Simulation summary

SnSi5C6 (space group P3m1) by r2SCAN => unit cell dimension a 3.160 Å, c lattice constant 15.59 Å
CaSnF2I2 (space group P4mm), sheet, 2 layers by rev-vdW-DF2 => mean nearest-neighbor separation 2.708 Å, separation of the outermost nuclei along the surface normal 15.10 Å, average layer-to-layer distance 9.090 Å
Ga6P3Sb2As(100) (space group #5), d_slab = 18.4 Å by PBEsol => ionization potential 4.8 eV
Zn3CdCl8 (space group R-3m), neutral Cd-on-Zn antisite, 24-atom cell, from the pure elements by PBEsol+D3(BJ) (remark: doubtful: it includes the strain energy of another functional's geometry) => E_f 0.0 eV
EuCsSi4 (space group #47), Sn replacing Si (8-fold site), 1-in-16 replacement by PBEsol => D(E) averaged from about 0.4 eV below to about 0.4 eV above EF 1.410 states/eV per atom, spin polarization near the Fermi level 75.68 %, net spin magnetisation per cell 27.45 Bohr magnetons, largest on-site spin moment 6.638 Bohr magnetons
Zn2CdS2Se (space group #44), neutral Cd antisite on the Zn site (next to 4 S), 30-atom host supercell, chemical potentials taken from the elemental phases by PET-OMAD-S (machine-learned potential) => E_f 0.4 eV
AlIn5As2Sb4 (space group #6) by r2SCAN => formation enthalpy -0.3 eV per atom
diaspore (HAlO2) by PBE+D3 (remark: doubtful: it includes the strain energy of another functional's geometry) => formation enthalpy -2.3 eV per atom [lab value: formation enthalpy = -1001.3 kJ/mol (diaspore, 298.15 K)]
FeNi3 (space group #139) by PBE => D(E) averaged from about 0.4 eV below to about 0.4 eV above EF 0.921 states/eV per atom, spin polarization near the Fermi level -57.72 %, largest on-site spin moment 2.841 Bohr magnetons [lab value: FeNi3 (phase not stated): ordered moment = 2.91 μB (for Fe)]
Al2InAs3(11-20) (space group #156), d_slab = 4.1 Å by GLLB-SC => computed minimum direct band gap 3.239 eV
Sn2ZrS6 (space group #12) by HSE06@PBE => computed band gap 1.6 eV
zinc-blende CdS (space group F-43m), (110) surface, 8.2 Å film by PBEsol => surface formation energy 0.4 J/m2
SrSi2, (11-20)-cut slab, approximately 10 Å thick, with Ba on the outermost Sr sites by PBEsol => work function Φ 3.1 eV
AlGaInN3 (space group #156), B replacing Al, 1-in-4 replacement by PBE => unit cell dimension a 3.253 Å, c lattice constant 8.052 Å, average bond length at the dopant site (4 nearest neighbors) 1.735 Å, lattice volume change on a per-atom basis -3.590 %
Al2PAs(100) (space group #115), d_slab = 9.9 Å by LDA => computed band gap 0.8 eV
Fe2As (space group #129) by PBEsol => D(E) averaged from about 0.2 eV below to about 0.2 eV above EF 0.988 states/eV per atom, spin polarization near the Fermi level -72.79 %, largest on-site spin moment 2.165 Bohr magnetons [lab value: ordered moment = 1.28 μB (for Fe, neutron diffraction)]
cubic SiP2, neutral Si antisite on the P site, simulation box of 24 atoms by LDA => D(E) averaged from about 0.4 eV below to about 0.4 eV above EF 0.193 states/eV per atom
SnCo2Sc2Si (space group #42) by LDA => magnetic moment per atom 0.0 Bohr magnetons per atom
tetragonal BaFe2As2 (space group I4/mmm), (101) surface, 3.7 Å film by PBEsol => magnetic moment per atom 0.9 Bohr magnetons per atom
Sn4In (space group #68) by r2SCAN => D(E) averaged from about 0.4 eV below to about 0.4 eV above EF 0.509 states/eV per atom
Zn5S2Se2Te(100) (space group #44), d_slab = 4.0 Å by r2SCAN+D3(BJ) => conduction band minimum below the vacuum level 3.1 eV
Sn2GeSSe5 (space group Cm), sheet, 1 layer by r2SCAN (remark: doubtful: it includes the strain energy of another functional's geometry) => formation enthalpy -0.3 eV per atom
Ca2Sn (space group Pnma), (001) surface, 14.4 Å film by PBE => surface formation energy 0.9 J/m2
NbHfCN (space group #160) by PET-OMAD-S (machine-learned potential) => volume per atom 11 A^3/atom